DFT results

Formula	Space group	System	Functional	Remark	Result	observed
Y2AsN3	Cm	-	r²SCAN	-	calculated density 5.69 g/cm3; formation energy ΔEcp relative to the most competing phases 204 meV per atom; E_coh 5.35 eV atom⁻¹	-
SrAg2Si2	I4/mmm	-	r²SCAN	-	cell volume per atom 20 Å³ per atom	volume 20.11 Å³/atom (diffraction)
ErHg	Pm-3m	-	r²SCAN	-	calculated density 12.52 g/cm3; formation energy ΔEcp relative to the most competing phases -57 meV per atom; density of states at the Fermi level 0.61 per eV per atom	-
Cu3Pd2PtO6	Pmna	-	r²SCAN	-	maximum local magnetic moment 0.58 Bohr magnetons; magnetization 0.00 T; FM stabilisation energy against the most favourable competing order -44 meV per magnetic atom	-
Ag3CuSi2Te6	P-1	(001) facet	r2SCAN+rVV10	-	γ_surf 0.3 J/m²	-
Pb2ZnMoO6	Imm2	-	r2SCAN+U	-	cell volume per atom 14 Å³ per atom	-
LuTe2S	Cmcm	-	r2SCAN+rVV10	-	formation energy -1.1 eV atom⁻¹	-
ZnInGaGeN4	I-4	-	HSE06	-	magnetic moment per atom 0.0 μB per atom	-
ZnGeN2	Pmc2_1	-	r²SCAN	-	cell volume per atom 11 Å³ per atom	ZnGeN2 (Pna21): volume 11.40 Å³/atom (diffraction)
AgGe2P3	Cmc2_1	-	HSE06+D3	-	theoretical band gap Eg 1.3 eV	-
ZnAl2Te4	I-4	(100) facet	r²SCAN	-	valence band maximum below the vacuum level 5.5 eV	-
MoTc	P-3m1	(01-14) surface	r2SCAN+rVV10	-	vacuum work function 4.4 eV	-
GeTe2S8O18F6	P-1	-	HSE06+D3	-	theoretical band gap Eg 2.1 eV	-
CuAlGeSiN4	Pc	-	r2SCAN+rVV10	-	modulus of rigidity (G) 117 GPa; modulus of elasticity in tension 297 GPa	-
Co3BeSi4	R-3m	-	isotropic Eliashberg theory in r2SCAN	-	superconducting critical temperature Tc (isotropic Migdal–Eliashberg, r2SCAN) 0.2 K	-
NaCl-type MnN	-	-	Meep, on r2SCAN	-	365 nm extinction ratio as a wire-grid polarizer 17.8 dB; optical transmission through the wire-grid polarizer (WGP) at 365 nm 63 %	-
SrFe2S3	Pmc2_1	gap: HSE06, wavelength: 193, period: 100, width: 30, height: 150	r2SCAN with the gap of HSE06, with independent particles	-	real part of the film's complex refractive index at 193 nm 2.30; k (film, λ = 193 nm) 1.23	-
K7Th6F31	R3	-	r²SCAN	-	modulus of rigidity (G) 22 GPa; modulus of elasticity in tension 56 GPa	-
CsDy3Se5	Pnma	temperature: 300	r2SCAN+rVV10	-	four-phonon contribution to the total scattering rate of heat-carrying phonons at 300 K (BTE, r2SCAN) 12.0 %; thermal-conductivity-weighted median phonon mean free path at 300 K from r2SCAN BTE calculations 14.6 nm	-
La4LuBiV6O24	C2	-	r²SCAN	-	cell volume per atom 13 Å³ per atom	-
Fe2Pd	I4/mmm	-	r²SCAN	-	theoretical band gap Eg 0.0 eV	-
monoclinic ZnAs2	-	-	r²SCAN	-	calculated density 5.11 g/cm3; formation energy ΔEcp relative to the most competing phases 53 meV per atom; E_coh 2.57 eV atom⁻¹	density 5.08 g/cm³
Zr6PbTe	Pm-3	-	r²SCAN	-	logarithmic average phonon frequency ω_log in r2SCAN 10.9 meV; London magnetic penetration depth of the defect-free crystal from r2SCAN 82 nm; intrinsic coherence length ξ0 from r²SCAN 10 nm; Fermi-surface variation of the superconducting energy gap Δ calculated with r2SCAN 31 %; electron–phonon coupling constant times mean square phonon energy in r2SCAN 255 meV²	-
InNbO3	R-3	-	r2SCANh	-	theoretical band gap Eg 1.6 eV	-
half-Heusler NbRuSb	-	carriers: holes, per-atom: 0.1	r²SCAN	-	superconducting Tc at 0.1 holes/atom (r2SCAN) 0.0 K; superconducting critical temperature Tc at a hole doping of 0.1 per atom (anisotropic theory, r2SCAN) 0.0 K; r2SCAN electron-phonon coupling constant λ at a doping of 0.1 holes per atom 0.27; r2SCAN logarithmically averaged phonon energy ħω_log at a doping of 0.1 holes per atom 20.0 meV	-
Sb2O3	Iba2	-	LDA, an upper bound	-	polar well depth 92.6 meV per atom; polarisation reversal barrier 92.6 meV per atom	-
Mg5Hf9N14	C2/m	-	r²SCAN	-	modulus of rigidity (G) 168 GPa; modulus of elasticity in tension 404 GPa	-
YMg5Al9C10	Cm	(100) facet	r²SCAN	-	γ_surf 1.8 J/m²	-
zinc-blende MnSe	F-43m	(211) facet	r2SCAN+rVV10	-	γ_surf 0.8 J/m²	-
Gd2W3O12	Pbcn	-	r²SCAN	the magnetic order is undecided	maximum local magnetic moment 6.86 Bohr magnetons; magnetization 0.00 T; FM stabilisation energy against the most favourable competing order 0.0 meV per magnetic atom	-
LiSi11B6	Cmce	temperature: 700, phases: crystal	r²SCAN	-	mean atomic volume of the crystalline phase from first-principles MD at 700 K 15.44 Å³ per atom	-
Ca2Pd6C	Fm-3m	-	r²SCAN	-	formation energy -0.5 eV atom⁻¹	-